First-principles data

SiC (space group P63mc), started as P63mc (form 1); LDA; volume 10 Å³/atom [experimental value: SiC (R3m): volume 10.33 Å³/atom (diffraction)]
GeS₂, two-dimensional (2D) nanosheet, +3% in-plane uniaxial strain perpendicular to the shortest lattice vector; HSE06@PBE; theoretical smallest direct gap 2.600 eV